Calculated properties

DFT-PBEsol run on WZn12 [Im-3] (remark: without LO-TO splitting) finished: highest phonon wavenumber at q = 0 (without LO–TO splitting) = 203 cm^-1
DFT-PBEsol run on TaNb2MoCo8 [P3m1], external pressure of 10 GPa (remark: doubtful) finished: max. atomic spin moment ms = 0.134 Bohr magnetons
DFT-r2SCAN run on Ni3Fe [P6_3/mmc] finished: total magnetic moment per atom = 1.31 μB/atom [measured: Ni3Fe (Cu3Au type, Pm-3m): saturation moment per atom = 1.2 μB (ordered, approximate)]
LAK run on Sn4Pb4SeSTe6 [P-1] (remark: doubtful: it includes the strain energy of another functional's geometry) finished: E_f = -0.33 eV/atom
SG4 run on NaIn3As2Se2 [P-4m2], on the lattice of CuIn3As2Se2 finished: directionally averaged hole effective mass (harmonic mean) = 0.209 m₀
DFT-PBEsol run on Mg3Cd2ZnSe6 [P-4m2] finished: electron effective mass m* = 0.13 m₀
DFT-r2SCAN run on KLaZrSnO6 [P-42c] finished: E_f = -2.96 eV/atom
DFT-HSE06 run on In2Al2B3N7 [Imm2] finished: calculated E_gap = 2.86 eV
DFT-PBEsol run on U4Ir4TlIn [P4/m], (001)-plane biaxial strain: +1.5% finished: total magnetic moment per atom = 0.28 μB/atom
DFT-PBEsol run on Fe3Ir2Ni5 [P3m1], ε_[0001] = +1.5%, uniaxial finished: near-Fermi-level density of states (DOS, window half-width ≈ 0.2 eV) = 1.346 states/eV per atom, spin polarization around the Fermi energy = -20.22 %, max. atomic spin moment ms = 2.550 Bohr magnetons, elastic strain energy = 2.537 meV/atom, σ (uniaxial, tension positive) = 4.081 GPa
DFT (LDA) run on RuCo2NiAl2 [P3m1], at 5 GPa finished: total magnetic moment per atom = 0.14 μB/atom
DFT-r2SCAN run on La4Ag2PbGa [R-3m], +3.6% uniaxial strain along [11-20] finished: calculated E_gap = 0.00 eV
EAM (force field) run on Ta5Mo [Cmmm], external pressure of 12 GPa finished: average volume per atom = 16.6 Å³/atom
DFT-HSE06 run on MgHg2Hf3Ti3Ag3 [Cmm2] finished: near-Fermi-level density of states (DOS, window half-width ≈ 0.4 eV) = 0.357 states/eV per atom
DFT-r2SCAN run on dimanganese phosphide [P6_3/mmc] finished: crystallographic density Dx = 6.936 g cm⁻³, average nearest-neighbor distance ⟨dNN⟩ = 2.191 Å, cell length a = 2.838 Å, lattice parameter c = 9.669 Å, mean bond length between the P site and its 6 nearest neighbours = 2.191 Å [measured: Mn2P (Fe2P type, P-62m): density = 6.32 g/cm³]
DFT-HSE06 run on Cd3SnSeTe3 [R3m] (remark: doubtful: it includes the strain energy of another functional's geometry) finished: E_f = -0.41 eV/atom
PET-OMat-S (machine-learned potential) run on La2Pt4Al3Si [P-4m2] finished: Hill-averaged shear modulus GH = 18.57 GPa, Young's modulus (Voigt–Reuss–Hill average) = 52.95 GPa, elastic stiffness c11 = 167.2 GPa, elastic stiffness c12 = 74.99 GPa, elastic stiffness c13 = 105.2 GPa, elastic stiffness c33 = 166.9 GPa
HSE06+D3 run on C4H5BrN2O [P-1], (001) biaxial strain, ε∥ = -3%, ε⊥ = 0 finished: average nearest-neighbor distance ⟨dNN⟩ = 1.224 Å, smallest first-neighbour distance of carbon = 1.086 Å, longest C–neighbour distance in the first coordination sphere = 1.470 Å
DFT-HSE06 run on SrCuSe2 [Cmcm], (001)-plane biaxial strain: -2.4% finished: calculated E_gap = 0.00 eV
DFT-PBEsol run on LaCdPS [R-3m] finished: calculated Eg^dir = 0.763 eV
LDA (VWN) run on NdSCl [P4/nmm] finished: max. atomic spin moment ms = 3.083 Bohr magnetons
DFT-HSE06 run on SrAg4Zn [P-6m2], (0001)-plane biaxial strain: +2% finished: average volume per atom = 22.3 Å³/atom
DFT-r2SCAN run on Nb3Mn5Co3Ga [P3m1] finished: bulk elastic modulus = 252 GPa
DFT-PBEsol run on ilmenite nickel titanium oxide (remark: not the ground state) finished: total magnetic moment per atom = 0.40 μB/atom [measured: saturation moment per atom = 0.446 μB (in a saturating field, 1.5 K, pulsed-field magnetisation)]